CS$_2$ in P4$_2$/mnm, No. 136 was studied in rev-vdW-DF2 (remark: doubtful), where its m$_e$* equals 1.11 mₑ.
Within PET-OMat-S (machine-learned potential), MnNb$_2$ in P-3m1, No. 164 is found to have a Voigt–Reuss–Hill shear modulus of 58.42 GPa, a Hill Young's modulus E$_H$ of 158.8 GPa, a stiffness matrix element C11 of 259.1 GPa, a stiffness matrix element C12 of 147.9 GPa, a stiffness matrix element C13 of 157.6 GPa and a stiffness matrix element C33 of 247.2 GPa.
Within r2SCAN, Ru$_2$LaGeSi in I4mm, No. 107 (+2.25% biaxial strain in (001), no Poisson relaxation) is found to have a N(E) within ~0.2 eV of E$_F$ of 0.413 states/eV per atom, an E(ε) − E(0) of 19.38 meV per atom and a mean biaxial stress (tension positive) of 7.312 GPa.
AlAgSe$_2$O$_8$ in C2/m, No. 12 was studied in PBEsol, where its volume per atom equals 13.1 Å³/atom.
Ba3FeTa2O9 in P-3m1 was studied in PBEsol, where its N(E) within ~0.4 eV of E$_F$ equals 0.198 states/eV per atom, its spin polarization ratio near the Fermi energy equals -99.96 %, its Voigt–Reuss–Hill shear modulus equals 78.66 GPa, its Hill Young's modulus E$_H$ equals 202.0 GPa, its stiffness matrix element C11 equals 268.2 GPa and its stiffness matrix element C12 equals 103.3 GPa.
Within PBEsol, ordered ZnS$_{0.25}$Te$_{0.75}$ in R3m, No. 160 is found to have a stiffness matrix element C33 of 102.2 GPa, a stiffness matrix element C44 of 21.66 GPa, a Voigt-Reuss-Hill Poisson ratio ν$_{VRH}$ of 0.301, an aggregate compressional wave velocity V$_P$ of 4.005 km s⁻¹, a speed of sound (shear waves, polycrystal) of 2.136 km s⁻¹ and a Debye characteristic temperature from elastic data of 240.8 K.
As measured, Co2Ti (Fd-3m) has a volume of 12.55 Å³/atom (diffraction). Within r2SCAN, C15 Co$_2$Ti is found to have a volume per atom of 11.9 Å³/atom.
CdO in Pm-3m (at 6 GPa) was studied in r2SCAN, where its N(E) within ~0.2 eV of E$_F$ equals 0.239 states/eV per atom and its average Fermi velocity equals 1.508 10⁵ m/s.
Within SCAN, BiVO$_3$ in Pm-3m, No. 221 (remark: not the ground state) is found to have a net magnetic moment μ of 0.36 Bohr magnetons per atom.
Within RPA@r2SCAN, Al6N5As in R3 is found to have an enthalpy of formation of -1.21 eV atom⁻¹.
When unstrained Na3TaF8 (C2/c) is measured, the volume is 12.42 Å³/atom (diffraction). Within PBEsol, Na3TaF8 in C2/c (+2% biaxial strain in the (100) plane) is found to have a volume per atom of 12.8 Å³/atom.
GaInMgSiO$_6$ in R3, No. 146 was studied in r2SCAN, where its enthalpy of formation equals -2.46 eV atom⁻¹.